Calculations on scheelite NbLaO4 with HSE06 hybrid DFT yield a mean atomic volume of 14.1 Å^3/atom. As measured, NbLaO4 (C2/c) has a volume of 13.85 Å³/atom (diffraction).
With r2SCAN meta-GGA, we obtain for Al2CdGeN4 (space group Pmn21) a mean atomic volume of 11.7 Å^3/atom.
Calculations on VFe3O6 (space group R-3) with r2SCAN+U yield a mean atomic volume of 10.1 Å^3/atom.
Calculations on TiFeLiO4 (space group Imma) with r2SCAN+rVV10 yield a mean atomic volume of 10.4 Å^3/atom.
With HSEsol, we obtain for CuPS3 (space group C222) a mean atomic volume of 18.9 Å^3/atom.
Calculations on In2RbSbO6 (space group C2/m) with r2SCAN meta-GGA yield a mean atomic volume of 18.2 Å^3/atom.
Calculations on Tl3OI (space group R-3) with r2SCAN+rVV10 yield a mean atomic volume of 30.4 Å^3/atom.
Calculations on Nb2ScRb3O8 (space group P-3m1) with r2SCAN+rVV10 yield a mean atomic volume of 17.2 Å^3/atom.
With HSEsol, we obtain for Ba3Cu2Ge7S18 (space group P1) a mean atomic volume of 22.5 Å^3/atom.
Calculations on BiBaNa (space group P63mc) with DFT (PBE) yield a mean atomic volume of 37.2 Å^3/atom. In the lab, BiBaNa (P-62m) shows a volume of 36.16 Å³/atom (diffraction).
With r2SCAN meta-GGA, we obtain for BaOs2Si2 (space group I4/mmm) a mean atomic volume of 20.5 Å^3/atom.
Calculations on MnTl4S3 (space group P3m1) with r2SCAN meta-GGA yield a mean atomic volume of 28.4 Å^3/atom.
With r2SCAN+rVV10, we obtain for CrCsCl3 (space group C2221) a mean atomic volume of 26.2 Å^3/atom. When CrCsCl3 (P63mc) is measured, the volume is 28.38 Å³/atom (diffraction).
Calculations on KMn4AsSe3 (space group Amm2) with r2SCAN meta-GGA yield a mean atomic volume of 27.4 Å^3/atom.
Calculations on GdScWO6 (space group P21) with r2SCAN+U yield a mean atomic volume of 12.8 Å^3/atom.
With r2SCAN+rVV10, we obtain for TlI (space group P63/mmc) a mean atomic volume of 42.0 Å^3/atom. Experiment gives TlI (Pm-3m) a volume of 36.99 Å³/atom (diffraction).
With r2SCAN+D4, we obtain for Ag2Se (space group P212121) a mean atomic volume of 19.7 Å^3/atom. In experiments on Ag2Se (P212121), the volume is 19.86 Å³/atom (290 K, diffraction).
With r2SCAN meta-GGA, we obtain for Os3FeSc2 (space group P63/mmc) a mean atomic volume of 16.1 Å^3/atom.
Calculations on PtCs2BrCl3 (space group Amm2) with r2SCAN meta-GGA yield a mean atomic volume of 38.5 Å^3/atom.
Calculations on K2Si2O5 (space group Aea2) with r2SCAN meta-GGA yield a mean atomic volume of 16.4 Å^3/atom. In experiments on K2Si2O5 (Cc), the volume is 15.15 Å³/atom (150 K, diffraction).
Calculations on TlPd2Li (space group I4/mmm) with r2SCAN meta-GGA yield a mean atomic volume of 16.1 Å^3/atom.
With r2SCAN meta-GGA, we obtain for Al3Os9Y2Lu4 (space group R-3m) a mean atomic volume of 17.6 Å^3/atom.
With r2SCAN+rVV10, we obtain for ordered Cs0.8K0.2Br (space group I-4m2) a mean atomic volume of 39.7 Å^3/atom.
With r2SCAN meta-GGA, we obtain for PdF4 (space group R3) a mean atomic volume of 15.8 Å^3/atom. When PdF4 (Fdd2) is measured, the volume is 12.57 Å³/atom (diffraction).